Simulation summary

Crystal	Symmetry	Case	Method	Remark	Result	experiment
cubic ZrO2	-	-	PBE0	without LO-TO splitting	highest-frequency Γ mode without LO–TO splitting 581 1/cm	ZrO2 (monoclinic, P21/c): highest zone-centre phonon = 753 cm⁻¹ (powder, Raman spectroscopy)
monoclinic MoO2	-	DFT+U geometry obtained with the r2SCAN functional	RPA	from bcc Mo and O₂ molecules	formation energy -1.81 eV/atom	formation enthalpy = -588.7 kJ/mol (298 K)
diamond cubic Si	Fd-3m	-	BLYP	-	highest zone-center phonon frequency with LO-TO splitting 490 1/cm	zone-centre LO phonon = 15.53 THz, or 518 cm⁻¹ (degenerate LO and TO at zone centre)
BaMn2As2	I4/mmm	-	optB88-vdW	-	lattice parameter a 4.083 Å; unit cell dimension c 13.294 Å	a = 4.154, c = 13.415 Å (tetragonal ThCr2Si2-type, 10 K, neutron powder diffraction)
lutetium silicide (Lu5Si3)	#193	-	r²SCAN	-	lattice parameter a 8.183 Å; unit cell dimension c 6.127 Å	a = 8.21 Å
galena (PbS)	-	-	r2SCANh	-	calculated smallest direct band-gap energy E_g,dir 1.01 eV	smallest direct gap = 0.41 eV (rocksalt, 300 K)
KBaB5O9	#14	using the r²SCAN-relaxed structure	HSE06 with spin-orbit coupling	-	calculated smallest direct band-gap energy E_g,dir 6.82 eV	-
NaV2O5	Pmmn	-	r2SCANh	-	calculated smallest direct band-gap energy E_g,dir 1.45 eV	optical gap = 0.9 eV (single crystal, 300 K, ellipsometry)
ordered Ba0.6Sr0.4TiO3	#12	-	revPBE	of the electrons alone, at long wavelengths	refractive index n 2.56; optical anisotropy Δn 0.00310	Ba0.6Sr0.4TiO3 (alloy, Pm-3m): refractive index = 2.25 (film, at 800 nm, Mn-doped)
wolframite-type MgWO4	#13	-	PBEsol	-	high-frequency relative permittivity 4.42	-
α-KHF2	#140	-	PBE	the highest polar mode's	ω_TO(Γ) 1419 1/cm	-
russellite Bi2WO6	-	-	HSE06	-	mean atomic volume 14.1 Å³/atom	volume = 13.55 Å³/atom (diffraction)